Computed values

At the HSE06@PBE level, Ge3Si3N8 (R3) (-1.6% biaxial strain in the (0001) plane) shows a calculated band gap of 4.90 eV.

According to PBE, a sheet of In2Te3 has an electron affinity (EA) of 4.20 eV.

According to HSE06, ZrSnO4 (Cmmm) (-3% biaxial strain in the (010) plane) has a calculated min. direct gap of 4.334 eV.

According to PET-OMAD-S (machine-learned potential), Al2 Ga1 (I4/mmm, #139) (at p = 2.5 GPa) has an atomic volume of 15.9 Å3/atom.

At the HSE06 level, an atomically thin sheet of S6 Sn2 Ti1 shows an electron affinity (EA) of 5.61 eV.

According to r²SCAN, As1 Pd5 Tl1 (P4/mmm, #123) (+2% [100] uniaxial strain) has a density of states within about 0.2 eV of the Fermi energy of 0.161 states/eV per atom, an E(ε) − E(0) of 1.935 meV per atom and a uniaxial stress (tension positive) of 1.943 GPa.

At the HSE06@PBE level, O2 Sn1 Sr1 (P4mm, #99) shows a calculated band gap of 1.52 eV.

According to PBEsol, Cr2 N5 Ti3 (C2/m, #12) ((010)-plane biaxial strain: +0.8%) has a density of states within about 0.2 eV of the Fermi energy of 0.404 states/eV per atom, a spin polarization around the Fermi energy of -9.25 %, a maximum spin magnetic moment on a single atom of 1.869 Bohr magnetons, an E(ε) − E(0) of 2.141 meV per atom and a mean in-plane normal stress in the tension-positive convention of 4.974 GPa.

According to PBE, Pb2 Se3 Sn1 (P-3m1, #164) (at p = 4 GPa) (remark: without LO-TO splitting) has a highest phonon wavenumber at q = 0 (without LO–TO splitting) of 162 1/cm.

According to PBEsol, In1 O3 W1 (Pm-3m, #221) (relaxed from R-3c) has a ΔE (vs. Pm-3m phase) of -1.19 meV per atom.

At the PBE level, rutile SnO₂ shows a stiffness matrix element C33 of 374.7 GPa, a stiffness matrix element C44 of 84.36 GPa and a Poisson's ratio (Voigt–Reuss–Hill average) of 0.289. Experimentally, it has a C33 of 449.6 GPa (single crystal), a C44 of 103.1 GPa (single crystal, 300 K) and a Poisson's ratio of 0.29 (single crystal, Voigt-Reuss-Hill average of ultrasonic elastic constants).

At the AM05 level, Ga1 N3 Sc2 (P3m1, #156) shows an orientationally averaged effective hole mass (harmonic average) of 3.416 m_e.

According to PBE, Na1 S1 (P6₃/mmc, #194) has an atomic volume of 28.1 Å3/atom. Experiment gives Na1 S1 (R-3m) a volume of 26.23 Å³/atom (diffraction).

At the RPBE level, As1 La1 (P6₃/mmc, #194) (initially NiAs-type) shows a G_VRH of 31.37 GPa, a VRH Young's modulus of 79.52 GPa and a ΔE relative to the B1 phase of 191.4 meV per atom.

At the PBEsol level, Fe3 La2 Ru3 Si4 (P2/m, #10) (-0.5% [010] uniaxial strain) shows an atomic volume of 15.3 Å3/atom.

At the HSE06 level, Os1 S1 Sb1 (P2₁/c, #14) (cell parameters taken from FeSbS) shows a calculated min. direct gap of 2.358 eV. When unstrained Os1 S1 Sb1 (P21/c) is measured, the band gap is 1.2 eV (thermal gap, from data above 700 K, resistivity vs temperature).